Calculated properties

Compound	Space group	Case	Functional	Remark	Result	experiment
(110) MnPbTiZn surface	Pmm2, #25	7.1 Å film	GGA-PBEsol	doubtful	magnetization M 0.63 Bohr magnetons per atom	-
CdI2-type iron dichloride	-	freestanding sheet, 4 layers	rev-vdW-DF2	-	magnetization M 1.33 Bohr magnetons per atom	-
(111) L12 Ni3Ti surface	-	4.1 Å film	r2SCAN+rVV10	-	electron work function 4.80 eV	-
Fe2Se4V	C2/m, #12	freestanding sheet, 1 layer	rev-vdW-DF2	-	electron work function 4.95 eV	-
(0001) CoNi3 surface	P63/mmc, #194	8.0 Å film	DFT-LDA	-	electron work function 5.31 eV	-
Cu2O	Pn-3m	-	GGA-PBE	-	formation energy per atom -0.42 eV per atom	formation enthalpy = -170.7 kJ/mol (cuprite, 298.15 K)
(100) NbNi3 surface	Pmmn, #59	8.4 Å film	r2SCAN meta-GGA	-	surface formation energy 2.39 J/m^2	-
Fe2CoNiB2	Fmm2	-	DFT-LDA	doubtful	magnetization M 0.47 Bohr magnetons per atom	-
ordered YTa0.5Nb0.5O4	C2, #5	calcium substituting for yttrium (Ca_Y) (site 1 of 2), 1 in 4	GGA-PBEsol	doubtful: the moment doesn't fit the electron count, so bands are partly filled on this k-mesh	net spin magnetisation per cell 0.823 Bohr magnetons; highest spin magnetic moment among all atomic sites 0.075 Bohr magnetons	-
ordered Mg0.8Zn0.2O	Immm, #71	nitrogen substituting for oxygen (N_O) (site 1 of 3), 1 in 25	GGA-PBEsol	-	calculated largest gap near E_F 2.753 eV; calculated HOMO-LUMO energy gap ΔE_HL 0.058 eV	-
(001) rock-salt yttrium monoarsenide surface	Fm-3m, #225	14.6 Å film	GGA-PBEsol	-	N(E) within ~0.2 eV of E_F 0.105 states/eV per atom	-
Al8Co4Hf	C2/m, #12	neutral cobalt antisite on the aluminum site (Co_Al) (next to 6 Al and 4 Co), 26-atom cell	GGA-PBEsol	-	mean radial shift ⟨Δr⟩ of the defect's first neighbours (negative if inward) -0.067 angstrom; maximum atomic displacement in the host lattice 0.196 angstrom	-
HfSn3O8	Pmmm	V substituting for Sn (site 2 of 3), 1 in 6	r2SCAN meta-GGA	doubtful	substitutional energy -1.78 eV	-
FeAu7	I4/mmm	Cu substituting for Fe, 1 in 4	WC	doubtful: it includes the strain energy of another functional's geometry	substitutional energy -0.86 eV	-
(100) MnP-type PdSn surface	-	12.2 Å film	r2SCAN meta-GGA	-	average nearest-neighbor distance ⟨d_NN⟩ 2.676 angstrom; geometric slab thickness excluding atomic radii 11.47 angstrom; min. internuclear distance 2.628 angstrom	-
CIY	C2/m, #12	freestanding sheet, 2 layers	vdW-DF-cx	-	calculated band gap 0.00 eV	bulk CIY (C2/m): band gap = 0 eV (a metal, no gap)
cubic Laves phase lanthanum dialuminide	-	-	GGA-PBE	-	V/N 22.5 A^3/atom	-
BiSb3Te6	Cm, #8	freestanding sheet, 2 layers	PBE+D3(BJ)	-	average nearest-neighbor distance ⟨d_NN⟩ 3.027 angstrom; thickness between the outermost atoms 17.53 angstrom; mean layer spacing 10.07 angstrom	-
AuGa	Pnma	(001) surface, 6.3 Å film	rVV10	-	calculated band gap 0.00 eV	bulk AuGa (Pnma): band gap = 0 eV (a metal, no gap)
tetragonal zirconium(IV) oxide	-	-	HSE06@PBE	-	calculated band gap 6.07 eV	band gap = 5.78 eV (tetragonal, direct)
(11-20) ordered Cd0.5Hg0.5Se surface	P3m1, #156	6.6 Å film	MACE-MPA-0+D3(BJ) (machine-learned potential)	-	surface formation energy 0.36 J/m^2	-
rutile VO2	P42/mnm	(100) surface, 4.5 Å film	DFT-LDA	doubtful: it includes the strain energy of another functional's geometry	surface formation energy 1.15 J/m^2	-
(0001) Mn3Sn surface	P63/mmc, #194	4.3 Å film	GGA-PBE	-	magnetization M 2.53 Bohr magnetons per atom	-
zinc metagermanate ilmenite	-	indium substituting for germanium (In_Ge), 1 in 8	PW91	-	net spin magnetisation per cell 0.995 Bohr magnetons; highest spin magnetic moment among all atomic sites 0.091 Bohr magnetons	-
MgMnMo2N4	P-3m1, #164	-	GGA-PBEsol	-	unit cell dimension a 2.856 angstrom; lattice parameter c 10.60 angstrom	-
(10-10) AlN3Sc2 surface	P-3m1, #164	5.4 Å film	DFT-LDA	-	ionisation energy 5.31 eV	-
(001) gold surface	-	4.1 Å film	PET-OMAD-S (machine-learned potential)	-	surface formation energy 1.24 J/m^2	Au (fcc, Fm-3m): mean surface energy = 1.4 J/m² (solid surface tension)
Al2CoPt	P21, #4	-	GGA-PBEsol	-	unit cell dimension a 4.713 angstrom; b-axis lattice constant 4.748 angstrom; lattice parameter c 4.724 angstrom; theoretical density 9.675 g/cm³; average nearest-neighbor distance ⟨d_NN⟩ 2.431 angstrom; β angle of the conventional unit cell 90.51 deg	-
Co3NiSi8	Cmmm, #65	neutral silicon vacancy (V_Si) (next to 3 Co and 1 Ni), 24-atom cell, from the pure elements	GGA-PBE	doubtful: it includes the strain energy of another functional's geometry	defect formation enthalpy ΔH_f 2.26 eV	-
Ag3Ni2	C2/m, #12	-	PET-OMat-S (machine-learned potential)	-	K_0 117 GPa	-
HfZrSe3Te	P21/m	sheet, 2 layers	optB88-vdW	doubtful	N(E) within ~0.2 eV of E_F 0.110 states/eV per atom	-
2H-tantalum disulphide	-	freestanding sheet, 1 layer	GGA-PBE	-	N(E) within ~0.2 eV of E_F 0.732 states/eV per atom	-